Computed values

* layered LiVO₂ (R-3m): PBE0 Debye characteristic temperature 699 K
* NdVO₄ (neodymium vanadate) (I4₁/amd): r²SCANh (remark: 4f levels left out) theoretical energy gap 4.3 eV [measured: band gap 3.72 eV (zircon, single crystal, optical absorption)]
* HgCl₂ (mercuric chloride) (Pnma): DFT-r2SCAN mean atomic volume 28 Å^3/atom [measured: volume 27.37 Å³/atom (diffraction)]
* AlI₃ (aluminum iodide) (P2₁/c): DFT-PBEsol mean atomic volume 42 Å^3/atom [measured: volume 41.17 Å³/atom (diffraction)]
* chalcopyrite zinc germanium phosphide, on the r2SCAN structure: DFT-HSE06 theoretical direct gap E_g^dir 2.04 eV [measured: smallest direct gap 2.34 eV (chalcopyrite, 298 K, at Gamma)]
* CoTa₂O₆ (cobalt tantalate) (P4₂/mnm): HSE06, corrected for spin-orbit coupling ΔH_f -2.7 eV atom⁻¹
* Cu3Au-type PdAu₃: vdW-DF3-opt2 unit-cell parameter a 4.064 Å
* langasite-type CTGS: revTPSS bulk modulus B_0 106 GPa
* SrSn₂Se₄ (Fdd2): rVV10 ΔH_f -0.8 eV atom⁻¹
* CsBi₃Se₅ (Pnma), on the r2SCAN+rVV10 structure: G0W0 and the Wannier-Mott model, for the lowest exciton, which may be dark or indirect (remark: estimated for the indirect exciton, with the direct one at 1.75 eV, and with the binding by the Wannier–Mott model) theoretical optical band gap 1.60 eV
* 1T-TiSe2 (P-3m1): MS2 G_iso 17.6 GPa, Young's modulus (isotropic average) 41.7 GPa, isotropic Poisson's ratio 0.189, C11 103 GPa, C12 20.0 GPa, C13 4.5 GPa [measured: C11 120 GPa, C12 42 GPa (trigonal, single crystal, inelastic neutron scattering)]
* blue bronze K₃Mo₁₀O₃₀: DFT-PBE mean atomic volume 15 Å^3/atom [measured: volume 14.08 Å³/atom (diffraction)]
* Ni2HfGa (Fm-3m): PET-OMat (a learned potential that was trained on PBE), at its own relaxed structure and not DFT's mean atomic volume 14 Å^3/atom [measured: volume 13.81 Å³/atom (diffraction)]
* RbPSe₆ (Pca2₁): DFT-PBE ΔH_f -0.4 eV atom⁻¹
* antifluorite magnesium germanide (Fm-3m): OFR2 G_iso 49.5 GPa, Young's modulus (isotropic average) 114 GPa, isotropic Poisson's ratio 0.157, C11 123 GPa, C12 22.0 GPa, C13 22.0 GPa [measured: shear modulus 46.9 GPa (single crystal, isotropic average of measured single-crystal elastic constants), C11 117.9 GPa (sound velocities), C12 23 GPa (single crystal, 298 K, adiabatic)]
* hexagonal Laves phase CaMg₂: r²SCAN+D4 mean atomic volume 28 Å^3/atom [measured: volume 28.62 Å³/atom (diffraction)]